Computed values

* Ba3CuU2S9 in Cm, #8: HSE06 calculated least direct gap 1.34 eV
* Na3NdTm2Se6 in C2/m, #12: r2SCAN+rVV10 (remark: 4f levels left out) calculated least direct gap 2.63 eV
* ilmenite-type TiSnO3 in R-3, #148: GW (G0W0@r2SCAN) calculated least direct gap 2.96 eV, quasiparticle weight at valence top 0.78, quasiparticle weight at conduction bottom 0.74, calculated band gap with spin-orbit coupling 2.51 eV, calculated least direct gap with spin-orbit coupling 2.92 eV; vs experimental value: band gap = 1.82 eV (powder, diffuse reflectance)
* GaGeCl in Cmcm: HSE06 calculated least direct gap 1.05 eV, calculated band gap with spin-orbit coupling 1.05 eV
* BaSr3Np2N6 in C2/m, #12: HSE06 calculated least direct gap 1.59 eV
* ZrSn2F8 in C2/m, #12: HSE06 calculated least direct gap 5.11 eV, calculated band gap with spin-orbit coupling 5.03 eV, calculated least direct gap with spin-orbit coupling 5.09 eV
* Y3UO7 in Cmcm, #63: HSE06 calculated least direct gap 3.53 eV
* α-Ca(BH4)2 in Fddd, #70: GW (G0W0@r2SCAN) calculated least direct gap 8.49 eV, quasiparticle weight at valence top 0.81, quasiparticle weight at conduction bottom 0.85
* C12H10Cl2HgN2O4 in P-1, #2: HSE06 calculated least direct gap 3.36 eV, calculated band gap with spin-orbit coupling 3.33 eV, calculated least direct gap with spin-orbit coupling 3.33 eV
* Y2OSeF2 in P63/m: HSE06 calculated least direct gap 3.88 eV, calculated band gap with spin-orbit coupling 3.78 eV
* HgCd2AuO4 in C2/m: HSE06 calculated least direct gap 0.25 eV
* Sr3GeO5 in I4cm, #108: HSE06 calculated least direct gap 4.45 eV, calculated band gap with spin-orbit coupling 4.45 eV
* RbBrF6 in R-3m, #166: GW (G0W0@r2SCAN) calculated least direct gap 7.51 eV, quasiparticle weight at valence top 0.79, quasiparticle weight at conduction bottom 0.82, calculated band gap with spin-orbit coupling 7.26 eV, calculated least direct gap with spin-orbit coupling 7.28 eV
* C19H14IN in P-1: r2SCAN+rVV10 calculated least direct gap 2.41 eV, calculated band gap with spin-orbit coupling 2.41 eV
* C6H8N4O4 in Cc, #9: HSE06 calculated least direct gap 3.83 eV, calculated band gap with spin-orbit coupling 3.77 eV
* KLiNpCl5 in C2/c, #15: HSE06 calculated least direct gap 3.68 eV
* Tl2MoF5 in C2/c: HSE06 calculated least direct gap 3.02 eV
* mullite-type Al5O6(BO3): HSE06 calculated least direct gap 6.82 eV, calculated band gap with spin-orbit coupling 6.79 eV
* Li2Cu3SbO8 in R-3, #148: HSE06 calculated least direct gap 2.23 eV, calculated band gap with spin-orbit coupling 2.05 eV, calculated least direct gap with spin-orbit coupling 2.24 eV
* rock-salt LiCl in Fm-3m: HSE06 calculated least direct gap 7.78 eV, calculated band gap with spin-orbit coupling 7.74 eV; vs experimental value: optical gap = 8.6 eV (lowest absorption peak), band gap = 9.4 eV
* TlIn(CO3)2 in C2/c, #15: HSE06 calculated least direct gap 5.39 eV, calculated band gap with spin-orbit coupling 5.37 eV, calculated least direct gap with spin-orbit coupling 5.38 eV
* LuCuSeS in P3m1: r2SCAN calculated least direct gap 2.04 eV
* C26H32N10NiS2 in P-1, #2: HSE06 calculated least direct gap 4.97 eV
* Na2Cu2NpS4 in C2/m, #12: HSE06 calculated least direct gap 1.62 eV
* CaEu(OH)2Cl2 in P3m1, #156: HSE06 calculated least direct gap 2.84 eV
* BPS4 in I222, #23: GW (G0W0@r2SCAN) calculated least direct gap 4.12 eV, quasiparticle weight at valence top 0.78, quasiparticle weight at conduction bottom 0.80; vs experimental value: BPS4 (alloy, Ibam): band gap = 3.3 eV (UV-vis-NIR spectroscopy)
* Cs3Li2PuCl9 in P-3m1, #164: HSE06 calculated least direct gap 2.05 eV
* NaAlSi3O8 in P-1, #2: HSE06 calculated least direct gap 6.96 eV, calculated band gap with spin-orbit coupling 6.87 eV
* LuTiO3Cl in C2/m: r2SCAN calculated least direct gap 3.62 eV
* MgBr2 in R-3m, #166: HSE06 calculated least direct gap 5.60 eV, calculated band gap with spin-orbit coupling 5.45 eV, calculated least direct gap with spin-orbit coupling 5.45 eV; vs experimental value: MgBr2 (P-3m1): band gap = 8.2 eV
* GaPoBr in Pnnm: HSE06 calculated least direct gap 2.05 eV, calculated band gap with spin-orbit coupling 1.37 eV, calculated least direct gap with spin-orbit coupling 1.37 eV
* FrLuF4 in C2/c, #15: HSE06 calculated least direct gap 7.63 eV, calculated band gap with spin-orbit coupling 7.33 eV, calculated least direct gap with spin-orbit coupling 7.39 eV